DFT results

compound	symmetry	system	lab value	theory	result
L12 Ir3Ti	Pm-3m	under 6 GPa pressure	Ir3Ti (L1_2, Pm-3m) at ambient pressure: a = 3.847 Å	r²SCAN	unit-cell parameter a 3.828 Å; ρ 18.49 g/cm³; average nearest-neighbour interatomic distance 2.707 Å; shortest Ir–X distance (X in the first shell) 2.707 Å; longest Ir bond length in the first coordination shell 2.707 Å; change in cell volume -1.789 %
SnS	Imm2	-1% uniaxial strain along [001]	unstrained SnS (herzenbergite, Pnma): density = 5.22 g/cm³	rev-vdW-DF2	unit-cell parameter a 4.138 Å; lattice constant b 5.813 Å; lattice parameter c 4.074 Å; ρ 5.109 g/cm³; average nearest-neighbour interatomic distance 2.902 Å; shortest Sn–X distance (X in the first shell) 2.902 Å
BaTiO3	Amm2	-	a = 3.99, b = 5.669, c = 5.682 Å (diffraction, on the paper's own axes); BaTiO3 (phase not stated): density = 5.9 g/cm³ (described as isotropic)	GGA-PBEsol	unit-cell parameter a 3.956 Å; lattice constant b 5.673 Å; lattice parameter c 5.695 Å; ρ 6.058 g/cm³; average nearest-neighbour interatomic distance 2.068 Å
orthorhombic dimagnesium germanide	Pnma	-	Mg2Ge (cubic, Fm-3m): density = 3.09 g/cm³	r²SCAN	unit-cell parameter a 7.044 Å; lattice constant b 4.205 Å; lattice parameter c 8.032 Å; ρ 3.385 g/cm³; average nearest-neighbour interatomic distance 2.697 Å; shortest Ge–X distance (X in the first shell) 2.644 Å
orthorhombic Hf2Si4TaTi	Pmmm	uniaxial strain ∥ [100]: -1.5%	-	r²SCAN	unit-cell parameter a 3.665 Å; lattice constant b 4.623 Å; lattice parameter c 7.607 Å; ρ 8.994 g/cm³; average nearest-neighbour interatomic distance 2.615 Å; shortest Hf–X distance (X in the first shell) 2.683 Å
C10H10Br6IN2P	C2/m	at 2 GPa	-	HSE06+D3	unit-cell parameter a 13.38 Å; lattice constant b 6.714 Å; lattice parameter c 9.735 Å; ρ 3.046 g/cm³; average nearest-neighbour interatomic distance 1.426 Å; shortest Br–X distance (X in the first shell) 2.317 Å
tetragonal Al5RhZr	P4/mmm	-	-	r²SCAN	unit-cell parameter a 4.174 Å; lattice parameter c 6.754 Å; ρ 4.643 g/cm³; average nearest-neighbour interatomic distance 2.609 Å
trigonal BiCl6MgRb	P312	under 3 GPa pressure	-	HSE06	unit-cell parameter a 6.768 Å; lattice parameter c 6.363 Å; ρ 3.495 g/cm³; average nearest-neighbour interatomic distance 2.569 Å; shortest Mg–X distance (X in the first shell) 2.476 Å; longest Mg bond length in the first coordination shell 2.476 Å
LaCuO3	R-3c	-1% uniaxial strain along [0001]	unstrained LaCuO3 (trigonal, R-3c): a = 5.499, c = 13.217 Å	r²SCAN	unit-cell parameter a 5.511 Å; lattice parameter c 13.04 Å; ρ 7.276 g/cm³; average nearest-neighbour interatomic distance 2.052 Å; shortest La–X distance (X in the first shell) 2.472 Å; longest La bond length in the first coordination shell 2.708 Å
CdI2-type zirconium(IV) telluride	-	uniaxial strain ∥ [1-100]: +0.8%	unstrained ZrTe2 (P-3m1): a = 3.956, c = 6.657 Å, density = 6.38 g/cm³	r2SCAN+D3(BJ)	unit-cell parameter a 4.005 Å; lattice parameter c 6.692 Å; ρ 6.216 g/cm³; average nearest-neighbour interatomic distance 2.903 Å; shortest Zr–X distance (X in the first shell) 2.903 Å; longest Zr bond length in the first coordination shell 2.908 Å
trigonal ordered Hf0.8Zr0.2S1.8Te0.2	P3m1	(0001) in-plane biaxial strain of +1%	-	r2SCAN+D3(BJ)	unit-cell parameter a 3.693 Å; lattice parameter c 29.71 Å; ρ 5.778 g/cm³; average nearest-neighbour interatomic distance 2.570 Å; shortest S–X distance (X in the first shell) 2.509 Å; longest S bond length in the first coordination shell 2.571 Å
cubic Ba2NiPtS6	Fm-3m	-	-	r²SCAN	unit-cell parameter a 9.488 Å; ρ 5.605 g/cm³; average nearest-neighbour interatomic distance 2.543 Å; shortest Pt–X distance (X in the first shell) 2.415 Å; longest Pt bond length in the first coordination shell 2.415 Å
monoclinic As5S3SbSe6	Cm	uniaxial strain ∥ [100]: -3%	-	r2SCAN+D3(BJ)	unit-cell parameter a 6.335 Å; lattice constant b 11.41 Å; lattice parameter c 9.673 Å; ρ 5.168 g/cm³; average nearest-neighbour interatomic distance 2.544 Å; shortest S–X distance (X in the first shell) 2.581 Å
orthorhombic NNbO2Sr	Ima2	-	-	r²SCAN	unit-cell parameter a 8.001 Å; lattice constant b 5.770 Å; lattice parameter c 5.829 Å; ρ 5.591 g/cm³; average nearest-neighbour interatomic distance 2.049 Å; shortest interatomic distance involving Nb 1.845 Å
monoclinic Ga5InSe3Te3	Cm	under 1.5 GPa pressure	-	r2SCAN+D3(BJ)	unit-cell parameter a 16.56 Å; lattice constant b 3.937 Å; lattice parameter c 10.09 Å; ρ 5.579 g/cm³; average nearest-neighbour interatomic distance 2.498 Å; shortest Te–X distance (X in the first shell) 2.621 Å
trigonal CNVW	P3m1	-	-	r²SCAN	unit-cell parameter a 2.948 Å; lattice parameter c 10.30 Å; ρ 11.18 g/cm³; average nearest-neighbour interatomic distance 2.089 Å; shortest V–X distance (X in the first shell) 2.018 Å; longest V bond length in the first coordination shell 2.180 Å
orthorhombic CuFe2O8Sr3	Pmmm	-	-	r²SCAN	unit-cell parameter a 3.761 Å; lattice constant b 3.875 Å; lattice parameter c 11.55 Å; ρ 5.582 g/cm³; average nearest-neighbour interatomic distance 2.063 Å
tetragonal Bi2Cr2Ra	I4/mmm	-	-	GGA-PBEsol	unit-cell parameter a 4.718 Å; lattice parameter c 12.63 Å; ρ 8.839 g/cm³; average nearest-neighbour interatomic distance 2.965 Å; shortest Bi–X distance (X in the first shell) 2.769 Å; longest Bi bond length in the first coordination shell 2.769 Å
thortveitite-type indium pyrosilicate	-	(010) in-plane biaxial strain of -1.5%	In2Si2O7 (C2/m): a = 6.626, b = 8.604, c = 4.707 Å (single crystal, 300 K, single-crystal X-ray diffraction, on the paper's own axes); unstrained In2Si2O7 (C2/m): density = 5112 kg/m³	HSE06	unit-cell parameter a 6.538 Å; lattice constant b 8.793 Å; lattice parameter c 4.647 Å; ρ 5.073 g/cm³; average nearest-neighbour interatomic distance 1.710 Å; shortest Si–X distance (X in the first shell) 1.602 Å
cubic FeMg4Nb4Ni4Ru3	P-43m	-	-	r²SCAN	unit-cell parameter a 6.122 Å; ρ 7.689 g/cm³; average nearest-neighbour interatomic distance 2.632 Å
monoclinic Ge3In4PbTe4	Pm	(001) in-plane biaxial strain of +0.75%	-	r2SCAN+D3(BJ)	unit-cell parameter a 7.497 Å; lattice constant b 4.323 Å; lattice parameter c 12.51 Å; ρ 5.828 g/cm³; average nearest-neighbour interatomic distance 2.692 Å; shortest Ge–X distance (X in the first shell) 2.483 Å
orthorhombic Ba3Ge2Si2	Immm	(001) in-plane biaxial strain of +1.5%	-	r²SCAN	unit-cell parameter a 4.254 Å; lattice constant b 5.169 Å; lattice parameter c 19.11 Å; ρ 4.846 g/cm³; average nearest-neighbour interatomic distance 2.898 Å; shortest Ge–X distance (X in the first shell) 2.515 Å
trigonal Mo3S7TeZr	P3m1	-	-	r2SCAN+D3(BJ)	unit-cell parameter a 3.308 Å; lattice parameter c 25.00 Å; ρ 5.122 g/cm³; average nearest-neighbour interatomic distance 2.473 Å
tetragonal MnNi4P3Y2	P-4m2	-	-	GGA-PBEsol	unit-cell parameter a 3.828 Å; lattice parameter c 9.483 Å; ρ 6.698 g/cm³; average nearest-neighbour interatomic distance 2.383 Å